{"formula": "GaAlAsSb", "sg": "R3m", "xc": "PW91", "remark": "doubtful: the gap is so narrow that the bands may be inverted", "hole eff. mass (directional harmonic avg.) [m_0]": 0.084}
{"formula": "GeSi₂O₆", "sg": "C222", "case": "uniaxial strain ε = +2% along [010]", "xc": "GGA-PBEsol", "d_max from Ge to its first coordination shell [angstrom]": 1.736, "average transverse strain [%]": -0.652}
{"formula": "BN", "sg": "Fmm2", "case": "uniaxial strain ε = -2% along [010]", "observed": "unstrained BN (hexagonal, AA' stacking, P63/mmc): highest zone-centre phonon 1367 cm⁻¹ (infrared spectroscopy)", "xc": "rev-vdW-DF2", "remark": "without LO-TO splitting", "ω_max(Γ) [1/cm]": 1342}
{"formula": "lanthanum iron aluminum oxide (La₂FeAlO₆)", "sg": "P4/mmm", "case": "under an applied pressure of 4.5 GPa", "xc": "RPBE", "remark": "doubtful", "total magnetic moment per atom [μB/atom]": 0.26}
{"formula": "ordered PbS₀.₇₅Se₀.₂₅", "sg": "R-3m", "xc": "PBE0", "calculated minimum vertical band gap [eV]": 1.506}
{"formula": "TiSSe", "case": "nanosheet, keeping the ZrSSe lattice", "xc": "GGA-PBE", "mean NN distance [angstrom]": 2.529, "thickness between the outermost atoms [angstrom]": 2.739, "⟨d_NN⟩ (Ti site, 6-fold coordination) [angstrom]": 2.558}
{"formula": "ordered Sn₀.₂₅Si₀.₇₅O₂", "sg": "P3m1", "xc": "GGA-PBEsol", "density [g/cm3]": 2.349, "mean NN distance [angstrom]": 1.632, "a [angstrom]": 5.434, "length of lattice vector c [angstrom]": 9.149, "⟨d_NN⟩ (Sn site, 4-fold coordination) [angstrom]": 1.882}
{"formula": "Au", "case": "-0.75% (001) biaxial strain", "observed": "unstrained Au (Fm-3m): volume 16.96 Å³/atom (diffraction)", "xc": "GGA-PBEsol", "cell volume per atom [Å^3/atom]": 17.0}
{"formula": "ordered Ta₀.₂₅Nb₀.₇₅N", "sg": "P-6m2", "case": "uniaxial strain ε = +0.75% along [0001]", "xc": "GGA-PBEsol", "remark": "doubtful", "DOS within ~0.2 eV of E_F [states/eV per atom]": 0.086}
{"formula": "half-Heusler VNiAs", "sg": "F-43m", "xc": "GGA-PBEsol", "remark": "doubtful", "bulk elastic modulus [GPa]": 158}
{"formula": "TiMoCoPt", "sg": "F-43m", "xc": "EAM (force field)", "remark": "not the ground state; without LO-TO splitting", "ω_max(Γ) [1/cm]": 254}
{"formula": "TiReSe4", "sg": "P-6m2", "xc": "PBE+D3(BJ)", "enthalpy of formation [eV per atom]": -0.57}
{"formula": "vanadium tungsten sulfide (VWS₄)", "sg": "P-6m2", "xc": "PBE+D3(BJ)", "enthalpy of formation [eV per atom]": -0.98}
{"formula": "ordered Hf₀.₅Zr₀.₅In₃", "sg": "I4mm", "xc": "PET-OMat-S (machine-learned potential)", "bulk elastic modulus [GPa]": 75}
{"formula": "rubidium lithium selenide (RbLiSe)", "sg": "F-43m", "xc": "r²SCAN", "cell volume per atom [Å^3/atom]": 33.3}
{"formula": "A-type Y2O3", "sg": "P-3m1", "case": "at 10 GPa", "observed": "Y2O3 (bixbyite, Ia-3) at ambient pressure: band gap 5.5 eV", "xc": "GGA-PBE", "calculated minimum vertical band gap [eV]": 4.808}
{"formula": "LiAsO₂", "sg": "R-3m", "case": "keeping the LiSbO₂ lattice", "xc": "MS2", "calculated minimum vertical band gap [eV]": 1.546}
{"formula": "LiCe₂ZnIn₂ intermetallic", "sg": "P-6m2", "xc": "GGA-PBE", "cell volume per atom [Å^3/atom]": 23.7}
{"formula": "AlB₃N₄", "sg": "Pmm2", "case": "under an applied pressure of 1.5 GPa", "xc": "HSE06@PBE", "calculated minimum vertical band gap [eV]": 4.081}
{"formula": "nickel oxide (NiO₂)", "sg": "Fd-3m", "case": "-2% (001) biaxial strain", "xc": "MACE-MPA-0 (machine-learned potential)", "cell volume per atom [Å^3/atom]": 10.3}
{"formula": "Pb₄SnS₄Se", "sg": "R3m", "case": "-1.6% (11-20) biaxial strain", "xc": "GGA-PBE", "relative change in the (11-20) interplanar spacing [%]": 1.216}
{"formula": "Al₄Sb₃Bi", "sg": "Cm", "xc": "PBE+D3", "remark": "doubtful: it includes the strain energy of another functional's geometry", "enthalpy of formation [eV per atom]": -0.09}
{"formula": "SnSi₂Ge₃", "sg": "Cm", "case": "Cm-ordered", "xc": "GGA-PBE", "energy relative to the Imm2 ordering [meV atom⁻¹]": 14.54}
{"formula": "TiMoTe4", "sg": "P-6m2", "case": "-3% biaxial strain in the (0001) plane", "xc": "rev-vdW-DF2", "remark": "doubtful", "energy difference ΔE with respect to the unstrained lattice [meV atom⁻¹]": 15.49}